Cs4V2S5 [Cm]
functional: PBEsol
cell volume per atom: 39.8 Å3/atom

EuPbS2 [R-3m, no. 166]
functional: PBE
largest local spin magnetic moment μ_spin: 6.768 μB

MoPt2-type WPt2
functional: MACE-MPA-0 (machine-learned potential)
frequency of the lowest Γ-point optical mode (negative values denote imaginary frequencies): 86.82 1/cm

Ce2TiO6 [P-3m1]
functional: SevenNet-l3i5 (machine-learned potential)
cell volume per atom: 12.2 Å3/atom

V4FeS8 [F-43m, no. 216]
functional: r²SCAN
net spin moment: 0.77 Bohr magnetons per atom

PbSnCTe [R3m, no. 160], under uniaxial strain of +2% in the [11-20] direction
functional: rev-vdW-DF2
cell volume per atom: 25.3 Å3/atom

copper silver sulfide [Cmcm, no. 63], (001) plane strained biaxially by +1.5%
functional: PBE
largest Cu–ligand distance in the first coordination shell: 2.352 Å
strain perpendicular to the (001) plane: -1.304 %

CuPbAlAs2 [Pmmm, no. 47]
functional: PET-OMat-S (machine-learned potential)
cell volume per atom: 26.5 Å3/atom

GeSc2Se2Te2 [R3m, no. 160], (0001) plane strained biaxially by +1%
functional: rVV10
strain perpendicular to the (0001) plane: -0.726 %

magnesium metastannate [Pm-3m, no. 221]
functional: PBEsol
D_calc: 4.997 g/cm³
⟨d_NN⟩: 2.160 Å
lattice constant a: 3.989 Å
mean distance d_avg of the 12 nearest atoms from the Mg site: 2.821 Å

PbNdV2O5 [P4/mmm, no. 123]
functional: PET-OMat-S (machine-learned potential)
bulk modulus B: 115 GPa

vacancy-ordered double perovskite Cs2PtCl6 [Fm-3m]
functional: PBEsol
lattice constant a: 10.18 Å
D_calc: 4.239 g/cm³
⟨d_NN⟩: 2.610 Å
experiment: a = 10.19 Å (powder), density = 4.197 g/cm³

cubic SrTiO3 [Pm-3m]
functional: PBE
remark: without LO-TO splitting
highest phonon wavenumber at q = 0 (without LO–TO splitting): 509 1/cm
experiment: highest zone-centre phonon = 546 cm⁻¹ (cubic perovskite, earlier experimental reports)

FeNiB [Amm2, no. 38], under uniaxial strain of +1.5% in the [001] direction
functional: MACE-MPA-0 (machine-learned potential)
cell volume per atom: 9.0 Å3/atom

ordered In0.2Al0.8N [R3m, no. 160]
functional: PBEsol
frequency of the lowest Γ-point optical mode (negative values denote imaginary frequencies): 78.67 1/cm
average electronic part of the relative permittivity: 5.292
directionally averaged long-wavelength refractive index: 2.300
experiment: In0.2Al0.8N (alloy, P63mc): electronic permittivity = 4.8 (film, along c, 300 K, spectroscopic ellipsometry)

HfCoNiSi6 [P3m1, no. 156], external pressure of 2.5 GPa
functional: LDA
DOS within ~0.2 eV of E_F: 0.217 states/eV per atom

Fe4Ni2Ge5 [C2/m, no. 12]
functional: PBE
cell volume per atom: 12.9 Å3/atom

GaAl2N2As [Imm2, no. 44]
functional: PBE
remark: without LO-TO splitting
highest phonon wavenumber at q = 0 (without LO–TO splitting): 642 1/cm

Pt2CuAl2 [P3m1, no. 156]
functional: r²SCAN
computed E_g: 0.00 eV

ZrNbO4 [P-4m2, no. 115]
functional: LDA
bulk modulus B: 225 GPa

AuBiH4 [Cmmm, no. 65]
functional: LDA
DOS within ~0.2 eV of E_F: 0.260 states/eV per atom

Hf6NiSb2 [P-62m], +1% biaxial strain in the (0001) plane
functional: PET-OMat-S (machine-learned potential)
cell volume per atom: 21.0 Å3/atom

cubic trisodium bismuthide
functional: MACE-MPA-0 (machine-learned potential)
frequency of the lowest Γ-point optical mode (negative values denote imaginary frequencies): 69.75 1/cm

3C-carborundum, (001) plane strained biaxially by -1%
functional: SCAN
remark: without LO-TO splitting
highest phonon wavenumber at q = 0 (without LO–TO splitting): 805 1/cm
experiment: unstrained SiC (3C (zinc blende), F-43m): highest zone-centre phonon = 797.5 cm⁻¹ (292 K, FTIR reflectance)